DFT results

DFT-PBEsol gives monoclinic SSeSn$_{2}$Te$_{2}$ [C2] (C2 ordered phase, 50% dissimilar pairs) a calculated band gap of 0.5 eV.
rev-vdW-DF2 predicts that monoclinic C$_{5}$H$_{11}$NO$_{5}$ [Cc] has a calculated band gap of 5.1 eV.
evGW@r2SCAN gives monoclinic Cl$_{5}$Sb [P2$_{1}$/c] a calculated band gap of 4.9 eV.
DFT-r2SCAN gives Ni2NbGe2 [I4/mmm] a calculated band gap of 0.0 eV.
DFT-HSE06 gives trigonal K$_{2}$N$_{2}$Ti [P-3m1] (+2.4% biaxial (0001) strain at constant perpendicular cell length) a calculated band gap of 0.0 eV.
evGW0@r2SCAN gives monoclinic Al$_{4}$BGaP$_{6}$ [Cm] (uniaxially strained by +2% along [010]) a calculated band gap of 2.0 eV.
DFT-HSE06 predicts that Cd2Hg2SeTe3 [R-3m] has a calculated band gap of 0.0 eV.
DFT-HSE06 gives rhombohedral Bi$_{2}$KO$_{6}$Sc [R3] (R3 ordered phase, 25% dissimilar pairs) a calculated band gap of 3.2 eV.
DFT-r2SCAN gives tetragonal AuCo$_{2}$Hf$_{2}$ [P4/mbm] a calculated band gap of 0.0 eV.
DFT-r2SCAN predicts that monoclinic Al$_{8}$Au$_{2}$PdY$_{4}$Zn [Cm] (uniaxially strained by +1.5% along [001]) has a calculated band gap of 0.0 eV.
mTASK predicts that chalcopyrite AgAlSe2 [I-42d] (-0.5% biaxial strain in the (001) plane) has a calculated band gap of 3.0 eV. When unstrained AgAlSe2 (I-42d) is measured, the band gap is 2.55 eV.
DFT-HSE06 gives CoAl2SO8 [Cmmm] (+1.6% biaxial strain in the (001) plane, other dimensions held) a calculated band gap of 1.7 eV.